First-principles data

We ran r²SCAN on monoclinic Mg<sub>15</sub>NiSi<sub>16</sub>As<sub>32</sub> (P2) and found that its maximum on-site magnetic moment is 1.23 μB, its magnetic polarization J is 0.00 T and its E(lowest non-FM order) − E(FM) is -3 meV per magnetic atom.

When CaTi2O4 (Cmcm) is calculated with r²SCAN (remark: the magnetic order is undecided), the maximum on-site magnetic moment is 0.08 μB, the magnetic polarization J is 0.00 T, the unsigned degree of spin polarisation at E<sub>F</sub> is 0.00 % and the E(lowest non-FM order) − E(FM) is -2 meV per magnetic atom.

When monoclinic La<sub>2</sub>CuCoO<sub>6</sub> (P2<sub>1</sub>/c) is calculated with r²SCAN, the maximum on-site magnetic moment is 2.51 μB, the magnetic polarization J is 0.00 T and the E(lowest non-FM order) − E(FM) is 17 meV per magnetic atom.

We ran r²SCAN on tetragonal Y<sub>4</sub>RhPd<sub>15</sub> (P4/mmm) (remark: the magnetic order is undecided) and found that its maximum on-site magnetic moment is 0.56 μB, its magnetic polarization J is 0.02 T, its unsigned degree of spin polarisation at E<sub>F</sub> is 3 % and its E(lowest non-FM order) − E(FM) is 0.0 meV per magnetic atom.

When Bi2CuO4 (P4/ncc) is calculated with r2SCAN+U, the maximum on-site magnetic moment is 0.65 μB, the magnetic polarization J is 0.00 T and the E(lowest non-FM order) − E(FM) is -7 meV per magnetic atom. Experimentally, Bi2CuO4 (P4/ncc) has an ordered moment of 0.85 μB (for Cu, by neutron diffraction).

When δ-Gd<sub>2</sub>Si<sub>2</sub>O<sub>7</sub> (Pnma) is calculated with r²SCAN (remark: the magnetic order is undecided), the maximum on-site magnetic moment is 6.85 μB, the magnetic polarization J is 0.00 T and the E(lowest non-FM order) − E(FM) is -1 meV per magnetic atom.

We ran r²SCAN on monoclinic Fe<sub>7</sub>Co<sub>12</sub>Si<sub>5</sub> (C2/m) and found that its maximum on-site magnetic moment is 3.22 μB, its magnetic polarization J is 1.74 T, its unsigned degree of spin polarisation at E<sub>F</sub> is 38 % and its E(lowest non-FM order) − E(FM) is 60 meV per magnetic atom.

When BaNbF6 (R-3m) is calculated with r²SCAN (remark: the magnetic order is undecided), the maximum on-site magnetic moment is 0.49 μB, the magnetic polarization J is 0.06 T and the E(lowest non-FM order) − E(FM) is 0.0 meV per magnetic atom.

When triclinic Zr<sub>12</sub>Sn<sub>2</sub>TcSiO<sub>32</sub> (P1) is calculated with r²SCAN (remark: the magnetic order is undecided), the maximum on-site magnetic moment is 1.70 μB, the magnetic polarization J is 0.06 T and the E(lowest non-FM order) − E(FM) is 0.0 meV per magnetic atom.

When tetragonal NiFeAs<sub>4</sub>O<sub>8</sub> (P-4b2) is calculated with r2SCAN+U, the maximum on-site magnetic moment is 3.43 μB, the magnetic polarization J is 0.00 T and the E(lowest non-FM order) − E(FM) is -7 meV per magnetic atom.

When cubic CoTeSe (P2<sub>1</sub>3) is calculated with r²SCAN, the maximum on-site magnetic moment is 1.14 μB, the magnetic polarization J is 0.20 T, the unsigned degree of spin polarisation at E<sub>F</sub> is 94 % and the E(lowest non-FM order) − E(FM) is 103 meV per magnetic atom.

When Sc4TaC4 (C2/m) is calculated with r²SCAN (remark: the magnetic order is undecided), the maximum on-site magnetic moment is 0.06 μB, the magnetic polarization J is 0.09 T and the unsigned degree of spin polarisation at E<sub>F</sub> is 35 %.

We ran r²SCAN on orthorhombic Mn<sub>5</sub>Co<sub>4</sub>Au<sub>4</sub>Sn (Cmmm) and found that its maximum on-site magnetic moment is 3.71 μB, its magnetic polarization J is 0.00 T, its unsigned degree of spin polarisation at E<sub>F</sub> is 0.00 % and its E(lowest non-FM order) − E(FM) is -13 meV per magnetic atom.

When Fe6CoGe (P4/mmm) is calculated with r²SCAN, the maximum on-site magnetic moment is 2.79 μB, the magnetic polarization J is 2.18 T, the unsigned degree of spin polarisation at E<sub>F</sub> is 43 % and the E(lowest non-FM order) − E(FM) is 74 meV per magnetic atom.

When Sm2MnScO6 (P-1) is calculated with r2SCAN+U (remark: 4f moments left out), the maximum on-site magnetic moment is 3.33 μB, the magnetic polarization J is 0.00 T and the E(lowest non-FM order) − E(FM) is -1.9 meV per magnetic atom.

We ran r²SCAN on rhombohedral Co<sub>3</sub>SeS<sub>4</sub> (R3m) and found that its maximum on-site magnetic moment is 1.94 μB, its magnetic polarization J is 0.01 T, its unsigned degree of spin polarisation at E<sub>F</sub> is 7 % and its E(lowest non-FM order) − E(FM) is -26 meV per magnetic atom.

We ran r²SCAN on CdRhO3 (R-3) and found that its maximum on-site magnetic moment is 0.46 μB, its magnetic polarization J is 0.19 T, its unsigned degree of spin polarisation at E<sub>F</sub> is 61 % and its E(lowest non-FM order) − E(FM) is 5 meV per magnetic atom.

When Co21PdAl17Te2 (R3m) is calculated with r²SCAN (remark: the magnetic order is undecided), the maximum on-site magnetic moment is 2.18 μB, the magnetic polarization J is 0.25 T, the unsigned degree of spin polarisation at E<sub>F</sub> is 26 % and the E(lowest non-FM order) − E(FM) is 0.0 meV per magnetic atom.

We ran r²SCAN on NaRuO3 (R-3) and found that its maximum on-site magnetic moment is 1.40 μB, its magnetic polarization J is 0.00 T and its E(lowest non-FM order) − E(FM) is -207 meV per magnetic atom.

When orthorhombic NbMnSi (Pnma) is calculated with r²SCAN, the maximum on-site magnetic moment is 2.39 μB, the magnetic polarization J is 0.58 T, the unsigned degree of spin polarisation at E<sub>F</sub> is 27 % and the E(lowest non-FM order) − E(FM) is 41 meV per magnetic atom.

We ran r2SCAN+U on orthorhombic CuTa<sub>2</sub>O<sub>6</sub> (Immm) and found that its maximum on-site magnetic moment is 0.70 μB, its magnetic polarization J is 0.00 T and its E(lowest non-FM order) − E(FM) is -5 meV per magnetic atom.

When hexagonal ordered Sc<sub>3</sub>In<sub>0.5</sub>Ga<sub>0.5</sub> (P-6m2) is calculated with r²SCAN, the maximum on-site magnetic moment is 0.45 μB, the magnetic polarization J is 0.25 T, the unsigned degree of spin polarisation at E<sub>F</sub> is 78 % and the E(lowest non-FM order) − E(FM) is 12 meV per magnetic atom.

We ran r²SCAN on cubic ScCo<sub>4</sub>Bi (F-43m) and found that its maximum on-site magnetic moment is 1.76 μB, its magnetic polarization J is 0.81 T, its unsigned degree of spin polarisation at E<sub>F</sub> is 99 % and its E(lowest non-FM order) − E(FM) is 44 meV per magnetic atom.

When Mg4Ti7O13(BO3) (P1) is calculated with r2SCAN+U (remark: the magnetic order is undecided), the maximum on-site magnetic moment is 0.69 μB and the magnetic polarization J is 0.11 T.

When triclinic Nd<sub>3</sub>Cu<sub>2</sub>GeTaTe<sub>4</sub>S<sub>3</sub>O<sub>28</sub> (P1) is calculated with r2SCAN+U (remark: 4f moments left out), the maximum on-site magnetic moment is 0.73 μB, the magnetic polarization J is 0.00 T and the E(lowest non-FM order) − E(FM) is -0.6 meV per magnetic atom.

We ran r²SCAN on trigonal RbPa<sub>2</sub>P<sub>3</sub> (P-3m1) (remark: the magnetic order is undecided) and found that its maximum on-site magnetic moment is 0.08 μB, its magnetic polarization J is 0.02 T, its unsigned degree of spin polarisation at E<sub>F</sub> is 9 % and its E(lowest non-FM order) − E(FM) is 1 meV per magnetic atom.

We ran r²SCAN on monoclinic CuNb<sub>2</sub>O<sub>6</sub> (P2<sub>1</sub>/c) and found that its maximum on-site magnetic moment is 0.69 μB, its magnetic polarization J is 0.00 T and its E(lowest non-FM order) − E(FM) is -3 meV per magnetic atom.

We ran r²SCAN on Gd3Sb5O12 (I-43m) (remark: the magnetic order is undecided) and found that its maximum on-site magnetic moment is 6.86 μB, its magnetic polarization J is 0.25 T and its E(lowest non-FM order) − E(FM) is -1 meV per magnetic atom.

When hexagonal Mn<sub>3</sub>Fe<sub>3</sub>As<sub>2</sub>S (P-62m) is calculated with r²SCAN, the maximum on-site magnetic moment is 3.74 μB, the magnetic polarization J is 0.00 T, the unsigned degree of spin polarisation at E<sub>F</sub> is 0.00 % and the E(lowest non-FM order) − E(FM) is -30.2 meV per magnetic atom.

When orthorhombic Y<sub>12</sub>Co<sub>35</sub>AgB<sub>24</sub> (Cmmm) is calculated with r²SCAN (remark: the magnetic order is undecided), the maximum on-site magnetic moment is 0.74 μB, the magnetic polarization J is 0.01 T and the unsigned degree of spin polarisation at E<sub>F</sub> is 1 %.

When cubic CoRh<sub>2</sub>Zn (Fm-3m) is calculated with OFR2, the maximum on-site magnetic moment is 2.32 μB, the magnetic polarization J is 0.84 T, the unsigned degree of spin polarisation at E<sub>F</sub> is 83 % and the E(lowest non-FM order) − E(FM) is 136 meV per magnetic atom.

When rhombohedral GdIn<sub>31</sub>O<sub>48</sub> (R-3) is calculated with r2SCANh (remark: the magnetic order is undecided), the maximum on-site magnetic moment is 6.87 μB and the magnetic polarization J is 0.08 T.